Simulation summary

Formula; Symmetry; Case; observed; Method; Remark; ω_max(Γ) [1/cm]
MgZnSe2; P3m1; -; -; LDA; without LO-TO splitting; 305
GeSiC2; P-4m2; -; -; PBEsol; without LO-TO splitting; 778
3C-GaP; -; -; highest zone-centre phonon = 367.3 cm⁻¹ (zinc blende, 300 K, Raman scattering); PBEsol; without LO-TO splitting; 355
rutile SnO2; -; +3% biaxial strain in the (001) plane; unstrained SnO2 (rutile, P42/mnm): highest zone-centre phonon = 779.5 cm⁻¹ (powder, 80 K, Raman spectroscopy); PW91; without LO-TO splitting; 656